GaAlN2 (Cm), +2% biaxial strain in the (100) plane / PBE0@PBE / theoretical smallest direct gap 4.631 eV
SnGe (Fm-3m) / DFT (PBEsol) / theoretical band-gap energy 0.0 eV
Zn₂GeHfO₆ (R3) / DFT (PBEsol) (remark: doubtful) / hole effective mass m_h* harmonically averaged over directions 1.338 mₑ
Nb₆W (Fmmm), uniaxially strained by -2.4% along [100] / DFT (PBEsol) / N(E) within ~0.2 eV of E_F 1.165 states/eV per atom / energy difference ΔE with respect to the unstrained lattice 5.957 meV/atom / applied uniaxial stress (σ > 0 for tension) -4.276 GPa
CdPb₃SeTe₃ (Pmmm), uniaxially strained by -3.6% along [010] / r2SCAN meta-GGA / applied uniaxial stress (σ > 0 for tension) -4.972 GPa
TiGa₂SrO₆ (P4/mmm) / MACE-MPA-0 (machine-learned potential) / lowest ω_opt(Γ) (< 0 if imaginary) -316.2 cm⁻¹
PbCl2-type strontium fluoride / DFT (PBE) / cell volume per atom 15 Å³/atom [experiment: SrF2 (Fm-3m): volume = 15.54 Å³/atom (diffraction)]
AlGa₂As₂Sb (P3m1), uniaxially strained by +1% along [112̄0] / r2SCAN meta-GGA / cell volume per atom 25 Å³/atom
Pb4SnS5 (I4/mmm), at 2 GPa / HSE06 hybrid DFT / theoretical band-gap energy 0.3 eV [experiment: Pb0.8Sn0.2S (alloy, Pnma) at ambient pressure: band gap = 1.22 eV (295 K, diffuse reflectance)]
Sn3S5Se (P3m1) / DFT-LDA (remark: doubtful: it includes the strain energy of another functional's geometry) / E_form -0.5 eV atom⁻¹
full-Heusler AlFeCo₂, uniaxially strained by +1% along [001] / DFT (PBE) / average Fermi velocity 6.369 10⁵ m/s / highest spin moment of any atom 2.743 Bohr magnetons / energy difference ΔE with respect to the unstrained lattice 0.451 meV/atom / applied uniaxial stress (σ > 0 for tension) 1.477 GPa [experiment: CoFe0.5Al0.5 (Pm-3m): ordered moment = 2.68 μB (film, 10 nm, for Fe, 300 K, XMCD sum rules)]
ReWS₃Se, sheet, uniaxial ΔL/L_0 = -3% along the in-plane direction orthogonal to a shortest lattice vector / MACE-MPA-0 (machine-learned potential) / energy difference ΔE with respect to the unstrained lattice 8.335 meV/atom / uniaxial membrane stress (negative in compression) -2.845 N/m
HZO (P4̄m2) / DFT (PBE) / electron band mass 0.88 mₑ
SiGe₉ (Imm2) / DFT-LDA (remark: doubtful: the gap is so narrow that the bands may be inverted) / hole effective mass m_h* harmonically averaged over directions 0.039 mₑ
WCoP (Pnma), uniaxially strained by +1% along [010] / AM05 / N(E) within ~0.4 eV of E_F 0.601 states/eV per atom
SrTiO3 (P63/mmc), +2% uniaxial strain along [1-100], other dimensions held / HSE06 hybrid DFT / theoretical smallest direct gap 3.310 eV [experiment: unstrained SrTiO3 (perovskite, Pm-3m): smallest direct gap = 3.75 eV (ellipsometry)]